## CuZr<sub>3</sub>P (Cmcm)
PET-MAD-S 1.6 (machine-learned potential) results
cell volume per atom: 20 A^3/atom

## CuBa<sub>2</sub>O<sub>3</sub> (Immm), (001) in-plane biaxial strain of +2.4%
PET-OMat-S (machine-learned potential) results
cell volume per atom: 18 A^3/atom

## Cu<sub>4</sub>ZrMg<sub>2</sub>Ge (P4/mmm)
DFT (r2SCAN) results
cell volume per atom: 15 A^3/atom

## Sn<sub>2</sub>ZrO<sub>6</sub> (P-31m)
rigid-ion Morse (force field) results
cell volume per atom: 12 A^3/atom

## Ag<sub>3</sub>Pt (P6<sub>3</sub>/mmc), initial structure: P63/mmc
EAM (force field) results
cell volume per atom: 17 A^3/atom

## PbPt<sub>7</sub> (Fm-3m), (110) in-plane biaxial strain of -1%
DFT (r2SCAN) results
cell volume per atom: 16 A^3/atom

## Ga<sub>2</sub>Te<sub>5</sub> (Cmc2<sub>1</sub>), [100] axis strained uniaxially by +1.6%
HSE06+D3 results
cell volume per atom: 33 A^3/atom

## VTi<sub>2</sub>Te<sub>4</sub> (P-1), (001) in-plane biaxial strain of +0.8%
DFT (r2SCAN) results
remark: doubtful
cell volume per atom: 25 A^3/atom

## Pb5CdSeTe5 (P3m1)
GFN1-xTB (tight binding) results
cell volume per atom: 29 A^3/atom

## Li<sub>2</sub>BaSi (P6<sub>3</sub>/mmc)
DFT (r2SCAN) results
cell volume per atom: 24 A^3/atom
observed: Li2BaSi (Pmmn): volume = 25.00 Å³/atom (diffraction)

## Ti<sub>5</sub>Si (Cmmm), 5 GPa
DFT (r2SCAN) results
cell volume per atom: 16 A^3/atom

## PtIr (R-3m)
MS-B86bl results
cell volume per atom: 14 A^3/atom